{"compound": "AsIn3P2", "space_group": "I4/mmm", "method": "PBEsol", "B0 [GPa]": 81}
{"compound": "N8Si3Ti3", "space_group": "P-6", "system": "B on the Si site, 1/9 substitution", "method": "PBE", "remark": "doubtful: the moment doesn't fit the electron count, so bands are partly filled on this k-mesh", "total magnetic moment per cell [μB]": 0.851, "largest local spin magnetic moment μ_spin [μB]": 0.143}
{"compound": "HfSe6TaZr", "space_group": "P312", "method": "rev-vdW-DF2", "average DOS within approximately ±0.2 eV of the Fermi level [states/eV per atom]": 0.371}
{"compound": "ordered Mg0.75Zn0.25O(110)", "space_group": "P4/mmm", "system": "slab thickness = 10.6 Å", "method": "PBE+D3(BJ)", "electron affinity (EA) [eV]": 2.39}
{"compound": "rhombohedral germanium selenide", "space_group": "R3m", "method": "PW91", "calculated bandgap energy [eV]": 0.50, "measured": "GeSe (Pnma): band gap 1.13 eV (single crystal, room-temperature absorption)"}
{"compound": "ZrNi", "system": "(010) film, about 10 Å thick, with Hf for the outermost Zr", "method": "PBE", "electron work function [eV]": 3.88}
{"compound": "rutile-type iridium oxide", "system": "H on the O site, 1/16 substitution", "method": "PBEsol", "remark": "doubtful: it includes the strain energy of another functional's geometry", "ΔE_sub [eV]": 2.86}
{"compound": "CuNiRh4S8", "space_group": "F-43m", "method": "LDA", "remark": "doubtful: it includes the strain energy of another functional's geometry", "ΔEf [eV atom⁻¹]": -0.61}
{"compound": "N3Sc2Y", "space_group": "Cmcm", "method": "PBE", "lattice parameter along the a axis [Å]": 11.49, "lattice parameter b [Å]": 6.596, "lattice parameter c [Å]": 4.678, "ρ_calc [g/cm^3]": 4.138, "average distance from each atom to its closest neighbor [Å]": 2.164, "average bond length from Sc to its 5 closest atoms [Å]": 2.226}
{"compound": "rock-salt TaC", "space_group": "Fm-3m", "system": "(001) surface, 13.4 Å film", "method": "PBE", "average distance from each atom to its closest neighbor [Å]": 2.182, "separation of the film's two opposite outermost atomic planes [Å]": 11.33, "shortest interatomic distance [Å]": 2.079}
{"compound": "ordered W0.8Mo0.2S2", "space_group": "Cm", "system": "neutral H interstitial, supercell size: 30 atoms", "method": "rVV10", "largest displacement of a host atom [Å]": 0.083}
{"compound": "molybdenum tetraboride", "space_group": "Immm", "method": "MACE-MPA-0 (machine-learned potential)", "B0 [GPa]": 273}
{"compound": "GaO3Sc", "space_group": "R32", "method": "PBEsol", "mean atomic volume [Å^3/atom]": 10.7}
{"compound": "indium monosulfide", "system": "2D sheet", "method": "PBE", "lattice parameter along the a axis [Å]": 3.909, "lattice parameter b [Å]": 6.767, "average distance from each atom to its closest neighbor [Å]": 2.546, "thickness between the outermost atoms [Å]": 5.179, "average bond length from S to its 3 closest atoms [Å]": 2.546}
{"compound": "Cu12GeSiSn2", "space_group": "Fmm2", "method": "AM05", "average DOS within approximately ±0.4 eV of the Fermi level [states/eV per atom]": 0.244, "enthalpy of mixing ΔH_mix from the Pmm2 end members Cu6SnGe and Cu6SnSi [meV per atom]": 0.631}
{"compound": "chromium(III) oxychloride", "space_group": "Pmmn", "system": "2D sheet, 3-layer-thick film", "method": "PBE", "mh* (harmonic average over directions) [m0]": 0.728, "largest local spin magnetic moment μ_spin [μB]": 3.057}
{"compound": "silica", "system": "slab cut parallel to the (001) plane, about 8 Å thick, with hafnium in place of the outermost silicon", "method": "PBE", "average distance from each atom to its closest neighbor [Å]": 1.776, "thickness between the outermost atoms [Å]": 7.042, "nearest-neighbor distance between a substituted site and the rest of the film [Å]": 1.906}
{"compound": "CoFe2Mn", "space_group": "P2/m", "method": "PBE", "lattice parameter along the a axis [Å]": 2.460, "lattice parameter b [Å]": 4.001, "lattice parameter c [Å]": 4.702, "lattice parameter β (conventional cell) [degrees]": 100.2}
{"compound": "ordered ZrS1.5Se0.5", "space_group": "P3m1", "method": "GFN1-xTB (tight binding)", "remark": "doubtful: it relaxed to a cell whose proportions differ from the given one's by over 8%", "average DOS within approximately ±0.4 eV of the Fermi level [states/eV per atom]": 0.571}
{"compound": "MoP", "space_group": "P63/mmc", "method": "LDA", "ΔEf [eV atom⁻¹]": -0.73}
{"compound": "In2AlSb3", "space_group": "I-4m2", "system": "Ga substituting for Al, 1 in 5", "method": "r2SCAN+D3(BJ)", "remark": "doubtful: it includes the strain energy of another functional's geometry", "ΔE_sub [eV]": 0.07}
{"compound": "Cu3Se2", "space_group": "P-421m", "method": "LDA", "average DOS within approximately ±0.4 eV of the Fermi level [states/eV per atom]": 0.562}
{"compound": "CuIn4(110)", "space_group": "Ccce", "system": "slab thickness = 8.2 Å", "method": "PBEsol", "surface formation energy [J m-2]": 0.66}
{"compound": "Ge2N6SiZn3", "space_group": "C2/m", "method": "PBEsol", "Voigt–Reuss–Hill shear modulus [GPa]": 107.8, "isotropic Young's modulus in the Voigt–Reuss–Hill (VRH) scheme [GPa]": 278.9, "ω_max(Γ) of the simulation cell [cm-1]": 659.5, "enthalpy of mixing ΔH_mix from the R-3m end members ZnSiN2 and ZnGeN2 [meV per atom]": 9.882, "Poisson's ratio from the Hill-averaged bulk and shear moduli": 0.293, "aggregate compressional wave velocity VP [km s⁻¹]": 7.350}